First-principles data

crystal  symmetry  system  method  result  lab value
cubic magnesium thioaluminate (MgAl2S4)  Fd-3m  -  HSE03  calculated minimum vertical band gap 3.312 eV  MgAl2S4 (Pnma): optical gap 4.33 eV (at 13 K, by optical absorption, on a single crystal)
zinc-blende tin carbide  -  -  WC  calculated minimum vertical band gap 0.852 eV  -
cubic ordered Cs0.5Rb0.5CdF3  Fm-3m  -1% uniaxial strain parallel to [111]  RPBE  calculated minimum vertical band gap 3.364 eV  -
rhombohedral FeScO3  R32  -  PBEsol0  calculated minimum vertical band gap 4.768 eV; largest atomic spin magnetic moment 3.947 μ_B  FeScO3 (R3c): ordered moment 3.71 μB (for Fe, roughly, at 5 K)
tetragonal ordered Cs0.5Na0.5NbO3  P4/mmm  -  r²SCAN0  calculated minimum vertical band gap 3.628 eV  -
trigonal Al2NP  P3m1  -  HSE06  calculated minimum vertical band gap 0.184 eV  -
periclase (magnesia)  -  under biaxial strain of +2.4% in the (001) plane  PBE0@PBE  calculated minimum vertical band gap 6.538 eV  unstrained MgO (Fm-3m): band gap 7.8 eV (direct)
monoclinic ordered Ge0.5Si0.5O2  C2/m  -  r²SCAN  calculated minimum vertical band gap 5.360 eV  -